{"formula": "Cs2Te", "sg": "Pnma", "xc": "HSE06+D3", "volume [Å³ per atom]": 45.9}
{"formula": "rock-salt yttrium(III) nitride", "sg": "#225", "xc": "r²SCAN", "volume [Å³ per atom]": 14.7, "measured": "volume = 14.50 Å³/atom (diffraction)"}